Computed values

As measured, unstrained TaS2 (2H, P63/mmc) has a highest zone-centre phonon of 404 cm⁻¹ (single crystal, 300 K, Raman spectroscopy). 1T-tantalum(IV) sulfide (uniaxial [11$\bar{2}$0] strain of +3.6%, laterally clamped) was studied in HSE06+D3(BJ) (remark: without LO-TO splitting), where its highest phonon wavenumber at q = 0 (without LO–TO splitting) equals 392 cm-1.
Pt$_{6}$Zn$_{2}$N (Fm$\bar{3}$m, no. 225) was studied in HSE06 hybrid DFT (remark: without LO-TO splitting), where its highest phonon wavenumber at q = 0 (without LO–TO splitting) equals 470 cm-1.
ScIn$_{2}$YN$_{4}$ (R3m, no. 160) was studied in MACE-MPA-0 (machine-learned potential) (remark: without LO-TO splitting), where its highest phonon wavenumber at q = 0 (without LO–TO splitting) equals 528 cm-1.
silver gallium telluride (I$\bar{4}$2d, no. 122) (under biaxial strain of +3% in the (110) plane) was studied in r2SCAN meta-GGA (remark: without LO-TO splitting), where its highest phonon wavenumber at q = 0 (without LO–TO splitting) equals 193 cm-1.
SeO2 (Fdd2) was studied in r2SCAN meta-GGA (remark: without LO-TO splitting), where its highest phonon wavenumber at q = 0 (without LO–TO splitting) equals 847 cm-1.
MgCdGa$_{4}$O$_{8}$ (F$\bar{4}$3m, no. 216) was studied in r2SCAN meta-GGA (remark: without LO-TO splitting), where its highest phonon wavenumber at q = 0 (without LO–TO splitting) equals 758 cm-1.
BeHg3S2Te2 (R3m) (on the lattice of BeCd3S2Te2) was studied in DFT (PBEsol) (remark: without LO-TO splitting), where its highest phonon wavenumber at q = 0 (without LO–TO splitting) equals 583 cm-1.
Within HSE06 hybrid DFT, chalcopyrite cadmium silicon arsenide (I$\bar{4}$2d, no. 122) (remark: without LO-TO splitting) is found to have a highest phonon wavenumber at q = 0 (without LO–TO splitting) of 395 cm-1.